NaHg2TiF6 in P-1 was studied in r2SCAN+U, where its computed band gap equals 1.4 eV.
LuRb$_{3}$O$_{3}$ in C2/m was studied in HSE, where its computed band gap equals 3.5 eV.
Within r2SCAN+U, Mn$_{5}$Ca$_{2}$O$_{8}$ in I4/mmm is found to have a computed band gap of 1.2 eV.
Within HSE, PbTl$_{3}$RbS$_{3}$ in P2$_{1}$/m is found to have a computed band gap of 1.2 eV.
Within HSE, I$_{6}$BrCl in P1 is found to have a computed band gap of 1.8 eV.
Within r²SCAN, MgBe3SiC3 in R3m is found to have a computed band gap of 0.4 eV.
Within GW (G0W0@r2SCAN), InBaLiSb$_{2}$ in I$\bar{4}$m2 (start: r²SCAN) is found to have a computed band gap of 0.6 eV.
Within DD-r2SCANH, MgSO$_{4}$·H$_{2}$O in C2/c is found to have a computed band gap of 10.5 eV.
Within HSE, MgCs$_{2}$Br$_{4}$ in I4/mmm is found to have a computed band gap of 5.0 eV.
AgKCs$_{2}$Cl$_{6}$ in Fm$\bar{3}$m was studied in HSE, where its computed band gap equals 1.6 eV.
Within r2SCAN+rVV10, TaAgCl$_{7}$ in P$\bar{1}$ is found to have a computed band gap of 2.3 eV.
Within HSE, Ta$_{2}$O$_{5}$ in C2 is found to have a computed band gap of 3.9 eV. Experiment gives Ta2O5 (phase not stated) a band gap of 4.0 eV (n-type).
CdMg$_{4}$S$_{5}$ in I4/mmm was studied in DD-r2SCANH with spin-orbit coupling, where its computed band gap equals 2.9 eV.
Within r²SCAN, MnCo3N in P4/mmm is found to have a computed band gap of 0.0 eV.
Within HSE, Ti$_{2}$O$_{7}$S in Cccm is found to have a computed band gap of 5.1 eV.
Within HSE, MgBF$_{4}$I in P3 is found to have a computed band gap of 5.1 eV.
Within DD-r2SCANH with spin-orbit coupling, Sr2InNbO6 in P21/c is found to have a computed band gap of 6.3 eV.
Within r²SCAN, UY$_{2}$N$_{3}$ in Immm is found to have a computed band gap of 0.0 eV.
Pb$_{3}$GeO$_{5}$ in P1 was studied in HSE, where its computed band gap equals 3.3 eV.
Within HSE, ThInSe$_{3}$ in P$\bar{3}$m1 is found to have a computed band gap of 1.2 eV.
VS$_{4}$ in C2/c was studied in r2SCAN+rVV10, where its computed band gap equals 1.4 eV.
Within HSEsol, Ti$_{3}$Se$_{2}$S$_{2}$Cl$_{4}$ in P2/m is found to have a computed band gap of 0.5 eV.
SrGeN$_{2}$ in I$\bar{4}$2d was studied in HSE, where its computed band gap equals 4.0 eV.
Pb$_{2}$Rb in Imma was studied in r²SCAN, where its computed band gap equals 0.0 eV.
Within HSE, CuLi$_{5}$As$_{2}$ in Pmmn is found to have a computed band gap of 0.4 eV.
Within GW (G0W0@HSE06), Sr$_{2}$NF in R$\bar{3}$m (start: HSE06) is found to have a computed band gap of 3.4 eV.
Within GGA-PBE, BiAgI$_{4}$ in Imma is found to have a computed band gap of 1.0 eV. In the lab, BiAgI4 (rudorffite, hexagonal setting, R-3m) shows a band gap of 1.72 eV (powder, UV-vis diffuse reflectance).
Within GGA-PBE, BaSO$_{4}$ in I4$_{1}$/amd is found to have a computed band gap of 5.3 eV.
Al$_{2}$MgH$_{8}$ in P1 (spin-paired calculation) was studied in vdW-DF-cx, where its computed band gap equals 2.7 eV.
Within HSE, AcSeBr in P2$_{1}$/c is found to have a computed band gap of 3.6 eV.
Cs3TaS4 in Pnma was studied in r2SCAN+rVV10, where its computed band gap equals 3.3 eV.
Within HSE, MnNaSb in P4/nmm is found to have a computed band gap of 1.3 eV.